Simulation summary

We ran r2SCAN+U on Mg15TiV4O20 (space group No. 11) and found that its V/N is 10 Å³ per atom. We ran r2SCAN+rVV10 on AgIrS2 (space group No. 166) and found that its shear modulus of elasticity is 27 GPa and its Young's modulus is 76 GPa. We ran r2SCAN on Mo3CoGe8 (space group No. 12) (remark: the magnetic order is undecided) and found that its maximum local magnetic moment is 1.48 μB, its net magnetization is 0.00 T, its modulus of the electron spin polarization P(E_F) is 0.00 % and its magnetic energy difference ΔE = E_other − E_FM (lowest-energy other order) is -3 meV per magnetic atom. We ran DD-RSH-CAM with spin-orbit coupling on Lu2O2(CO3) (space group No. 63) and found that its calculated DD-RSH-CAM minimum direct gap minus fundamental gap is 0.00 eV. We ran PBEsol on Ta3Nb2S2 (space group I4/mmm) and found that its V/N is 17 Å³ per atom. When CdBeSe2 (space group No. 33) is calculated with HSE06, the valence band complexity factor N_v*K* from HSE06 is 0.9, the smallest principal hole effective mass (HSE06) is 0.46 mₑ, the largest principal hole effective mass (HSE06) is 1.28 mₑ, the smallest HSE06-calculated vertical energy distance from the hole band to the next band near the VB edge is 0.04 eV, the assured HSE06 complexity factor for holes is 0.9 and the assured hole density-of-states effective mass (HSE06) is 0.67 mₑ. When AgHgOF (space group No. 63) is calculated with r2SCAN+rVV10, the magnetic moment is 0.0 μB per atom. We ran r2SCAN on the Sc2Ta3Ge4(100) surface (space group No. 62) and found that its surface energy γ is 2.0 J/m^2. When SiSe2 (space group No. 122) is calculated with r2SCAN+rVV10, the bulk elastic modulus is 28 GPa. We ran r2SCAN+rVV10 on Sc2SiTe (space group No. 166) and found that its shear modulus of elasticity is 45 GPa and its Young's modulus is 112 GPa. We ran r2SCAN on the (20-1) surface of TiVP4 (space group Cm) and found that its surface energy γ is 1.0 J/m^2. We ran r2SCAN on a neutral O vacancy in NaSr2IrO6 (space group P21/c) (O-rich) and found that its formation energy E_f is 0.7 eV. We ran r2SCAN on MnCoGe (space group No. 46) and found that its bulk elastic modulus is 148 GPa. We ran r2SCAN on Ca2BN2H (space group Pnma) and found that its E_compound − E_competing phases is 23 meV/atom. When WSi2 (space group Fddd) is calculated with r2SCAN, the V/N is 13 Å³ per atom. Measurements on WSi2 (I4/mmm) find a volume of 13.48 Å³/atom (diffraction). We ran r2SCAN+rVV10 on Ba4CaSiOTe2 (space group No. 140) and found that its bulk elastic modulus is 33 GPa. When Cu11Hg6ZnSn5BTe24 (space group P1) is calculated with r2SCAN, the ρ is 6.59 g/cm3, the E_compound − E_competing phases is 27 meV/atom, the cohesive energy (E_coh) is 2.75 eV per atom and the Fermi-level density of states is 0.01 per eV per atom. When wurtzite ZnS is calculated with HSE06+D3, the formation enthalpy is -1.0 eV per atom. Experimentally, ZnS (phase not stated) has a formation enthalpy of -48.5 kcal/mol, or -1.05 eV/atom (298 K). We ran r2SCAN on AgHg3 (space group No. 63) and found that its V/N is 24 Å³ per atom. When Li60AuNb11O60 (space group No. 10) is calculated with HSE06, the calculated energy gap including spin-orbit interaction is 3.39 eV. We ran r2SCAN on Sc2Se (space group No. 62) and found that its Wulff shape elongation is 1.05, its ECS flatness is 1.11, its largest {hkl} Wulff area fraction is 32 %, its mean specific surface energy of the Wulff polyhedron is 0.96 J/m^2, its ΔE_f (5 nm particle) is -0.980 eV per atom and its ECS sphericity is 0.95. We ran r2SCAN on a neutral N vacancy in ErHfN2 (space group I41/amd) (N-rich) and found that its formation energy E_f is 4.3 eV. We ran PBEsol on TaVB2 (space group No. 63) and found that its magnetic moment is 0.0 μB per atom. When the ilmenite NaSbO3(0001) surface (space group No. 148) is calculated with r2SCAN, the surface energy γ is 0.3 J/m^2. We ran r2SCAN+rVV10 on LiIn2AlSb2Te2 (space group No. 115) and found that its calculated lowest direct bandgap is 1.03 eV. When CsGaTiO4 (space group Pna21) is calculated with HSE06, the calculated lowest direct bandgap is 6.05 eV and the calculated energy gap including spin-orbit interaction is 6.05 eV. When In2Zr8N9 (space group No. 187) is calculated with r2SCAN, the V/N is 14 Å³ per atom. We ran r2SCAN+rVV10 on Ru2VGe (space group No. 225) and found that its maximum local magnetic moment is 1.03 μB, its net magnetization is 0.22 T, its modulus of the electron spin polarization P(E_F) is 98 % and its magnetic energy difference ΔE = E_other − E_FM (lowest-energy other order) is 4 meV per magnetic atom. When zinc-blende CdS is calculated with r2SCAN+rVV10, the V/N is 25 Å³ per atom. As measured, it has a volume of 24.81 Å³/atom (diffraction). When Al3O4(OH) (space group C2) is calculated with r2SCAN, the ρ is 3.75 g/cm3, the E_compound − E_competing phases is 40 meV/atom and the cohesive energy (E_coh) is 5.94 eV per atom. We ran r2SCAN+U on CrTiO5 (space group No. 62) and found that its ρ is 3.14 g/cm3 and its E_compound − E_competing phases is 48 meV/atom. We ran r2SCAN on the cubic perovskite BaSnO3(211) surface and found that its surface energy γ is 1.4 J/m^2.